| Crystal | Symmetry | Case | measured | Functional | Remark | Result |
|---|---|---|---|---|---|---|
| ThAl2Ba3O8 | P21 | - | - | HSE06 | - | computed direct gap E_g^dir 6.06 eV |
| ZrScLaBaO6 | Pmc21 | - | - | r2SCAN | - | electronic contribution to the dielectric constant 4.57; lowest optical phonon frequency ω_opt(Γ) 74 1/cm; frequency of the highest optical mode at the Γ point (LO–TO splitting included) 760 1/cm; average frequency ω_avg of the polar lattice vibrations 149 1/cm |
| Sn4CdMgSr2O12 | R3 | - | - | HSE06 | - | average volume per atom 13 Å^3/atom |
| InAuTi | F-43m | temperature: 300 | - | r2SCAN | - | κ_L along c at 300 K (r2SCAN-BTE) 13.15 W/mK |
| Rh2GaFeO6 | Pc | - | - | r2SCAN+U with independent particles and r2SCAN+U's gap, at long wavelengths | - | IPA birefringence Δn(0) in the static limit 0.047; zero-frequency IPA refractive index n(0) 2.96 |
| La3Al2I4 | P-3m1 | - | - | r2SCAN | - | enthalpy of formation -1.3 eV atom⁻¹ |
| Li3LuAt6 | P312 | - | - | HSE06 | - | computed direct gap E_g^dir 3.29 eV |
| SnGaNaP2 | P63mc | - | - | HSE06 | - | computed direct gap E_g^dir 1.78 eV |
| CsMg3GeBi | P4/nmm | - | - | HSE06 | - | computed direct gap E_g^dir 0.87 eV; computed band-gap energy (incl. SOC) 0.49 eV; volumetric mass density 4.53 g/cc; ΔE vs. competing phases 36 meV/atom |
| SnPo | P63/mmc | - | - | r2SCAN+rVV10 | - | average volume per atom 34 Å^3/atom |
| Bi3O4F2 | P42/mnm | element: Bi | - | r2SCAN | - | mean screening shift of the Bi 4f7/2 core level 0.54 eV |
| Zr5O2S8 | C2/m | - | - | r2SCAN+rVV10 | - | enthalpy of formation -2.2 eV atom⁻¹ |
| Mo8BS16Cl3 | R32 | - | - | r2SCAN+rVV10 | - | incompressibility 42 GPa |
| PtRhW | Imm2 | - | - | isotropic Eliashberg theory in r2SCAN | - | superconducting critical temperature T_c (isotropic Migdal–Eliashberg, r2SCAN) 0.4 K |
| Cu6MnTaS8 | P-4m2 | - | - | r2SCAN | - | phonon mean-free-path at a normalised accumulated thermal conductivity of 0.5 at 300 K (Peierls–Boltzmann equation, r²SCAN) 79.0 nm; Γ_4ph/Γ_total of heat-carrying phonons at 300 K (r2SCAN, BTE) 14.5 % |
| V5Nb3O20 | P4 | - | - | r2SCAN+U | - | electronic contribution to the dielectric constant 5.17; frequency of the lowest-lying optical mode 64 1/cm; frequency of the highest optical mode at the Γ point (LO–TO splitting included) 1039 1/cm; maximum principal refractive index n_max 2.39; maximum principal-axis Born charge Z* for V 8.78 e |
| BaC2 (barium carbide) | Cmce | - | - | r2SCAN | with a line 84% as strong at 174 cm⁻¹ | frequency of the most intense Raman mode above 50 cm⁻¹ 1890 1/cm |
| AlInMgO4 | P2/m | wavelength: 213, thickness: 1000, diameter: 30, bias: 2, gap: HSE06, bands: semilocal | - | a photodiode's simulation (drift-diffusion, with HSE06's gap and AMSET on r2SCAN's bands) | - | photodetector bandwidth 25.82 GHz; QE at 213 nm 100 %; bandwidth-efficiency product (BEP) 25.82 GHz; photodiode saturation current density 2798.5 A/cm² |
| ScTaO4 | P21/c | - | - | r2SCAN | - | electronic contribution to the dielectric constant 4.85; lowest optical phonon frequency ω_opt(Γ) 74 1/cm; frequency of the highest optical mode at the Γ point (LO–TO splitting included) 865 1/cm; average frequency ω_avg of the polar lattice vibrations 99 1/cm |
| LiO2 | R-3m | - | LiO2 (Fm-3m): volume 8.59 Å³/atom (diffraction) | r2SCAN | - | average volume per atom 9 Å^3/atom |
| ottemannite tin sesquisulfide(102) | - | - | - | r2SCAN+rVV10 | - | surface energy σ 0.3 J m-2 |
| Al2Si7C7N2 | P3m1 | - | - | r2SCAN | - | incompressibility 222 GPa |
| Al2SiO5 | I41/amd | - | Al2SiO5 (Pnma): band gap 9.1 eV (single crystal, XPS valence edge plus core-level electron energy loss onset); Al2SiO5 (andalusite, Pnnm): density 3.15 g/cm³ (specific gravity of mineral) | HSE06 | - | computed direct gap E_g^dir 7.63 eV; volumetric mass density 3.39 g/cc; ΔE vs. competing phases 21 meV/atom |
| Li5AsO5 | C2/m | - | - | r2SCAN | - | average volume per atom 9 Å^3/atom |
| RuPrO4 | P21/c | - | - | r2SCAN+U, with PBEsol+U's ε∞ | - | static dielectric constant 38 |
| Ga6Mg5O14 | P-1 | temperature: 300 | - | Boltzmann equation in r2SCAN | - | directionally averaged lattice thermal conductivity κ_L at 300 K from the r2SCAN phonon BTE 11.47 W/mK; κ_lat along the lowest-conductivity axis (T = 300 K, r²SCAN) 10.1 W/mK; max-to-min anisotropy ratio of the phonon thermal conductivity at 300 K from r²SCAN BTE calculations 1.22; mean relative phonon linewidth at 300 K (BTE, r2SCAN) 1.54 %; Wigner coherence term as a fraction of the total lattice thermal conductivity at 300 K (r2SCAN, Boltzmann transport) 7.33 % |
| HfGeCl6 | R-3 | - | - | r2SCAN+rVV10 | - | computed band gap 2.8 eV |
| PtCoFe2 | Fm-3m | - | - | r2SCAN | - | enthalpy of formation -0.2 eV atom⁻¹ |
| YZnSi | P63/mmc | (10-12) surface | - | r2SCAN | - | work function 3.9 eV |
| SnBaN2 | R-3m | - | - | r2SCAN+rVV10 | - | incompressibility 130 GPa |
| Pb3Tl2O4 | C2/c | - | - | r2SCAN | - | incompressibility 16 GPa |
| Li4Cu3Ge2C6 | P321 | - | - | r2SCAN | - | volumetric mass density 3.74 g/cc; ΔE vs. competing phases 60 meV/atom; crystal binding energy relative to isolated atoms 4.88 eV atom⁻¹; total density of states (TDOS) at E_F 0.13 per eV per atom |